Computed values

formula  space group  system  functional  remark  calculated band gap [eV]  experimental value
triclinic Zr₈Mo₄O₁₆(AsO₄)(PO₄)₇  P1  -  HSE06  -  4.84  -
BaSrBiInO6  F-43m  -  B3LYP  -  1.17  -
orthorhombic CsCdAuS₂  Cmme  -  G0W0 with spin-orbit coupling  -  3.53  CsCdAuS2 (phase not stated): band gap = 3.0 eV
tetragonal Cd₄BeSe₅  I4̄  -  an optimally tuned hybrid with spin-orbit coupling  -  2.33  -
Li3PS4  Pmn21  -  HSE06  -  3.91  -
monoclinic Cs₁₆Hg₇BeI₈Br₂₄  Cm  -  HSEsol  -  3.60  -
monoclinic Cu₂ZnSiTe₃S  Cm  -  DD-r2SCANH with spin-orbit coupling  -  1.11  -
rhombohedral scandium carbodiimide (Sc₂(CN₂)₃)  R3̄c  start: r²SCAN  GW (G0W0 from r2SCAN)  -  5.57  -
tetragonal Sr₂Cu₂ZnO₂S₂  I4/mmm  -  an optimally tuned hybrid with spin-orbit coupling  -  2.69  band gap = 2.7 eV
trigonal Ti₆O  P3̄1m  -  r2SCAN+rVV10  -  0.00  -
orthorhombic BaCuScS₃  Cmcm  -  HSE06  -  1.76  band gap = 2.06 eV (powder, diffuse reflection spectroscopy)
monoclinic Cr(BF₄)F  C2/c  -  r2SCAN+U  -  2.17  -
K2ZnSiO4  Pca21  -  HSE06  -  5.40  -
orthorhombic TlCaHfF₇  Cmcm  -  DD-RSH-CAM with spin-orbit coupling  -  8.51  -
monoclinic Na₂ZrSiO₅  P2₁/c  -  HSE06  -  5.74  -
lithium niobate-type magnesium metatitanate  -  -  r²SCAN  -  3.89  MgTiO3 (geikielite, R-3): band gap = 3.7 eV
monoclinic praseodymium orthophosphate (PrPO₄)  P2₁/c  -  HSE06  4f levels left out  7.50  -
orthorhombic NbVO₅  Pnma  -  r²SCAN  -  2.32  -
rhombohedral K₆PdPb₂  R3̄m  -  r²SCAN  -  0.00  -
cubic Cs₁₆IF₁₅  Fm3̄m  -  HSEsol  -  6.52  -
cubic Sn₂Ta₂O₇  Fd3̄m  -  HSE06  -  2.31  -
Ta4C2N  R-3m  -  r²SCAN  -  0.00  -
orthorhombic ordered ScSe₀.₂₅S₀.₇₅  Cmmm  -  r²SCAN  -  0.00  -
Ca4Bi2O  I4/mmm  -  HSE06 with spin-orbit coupling  -  0.86  -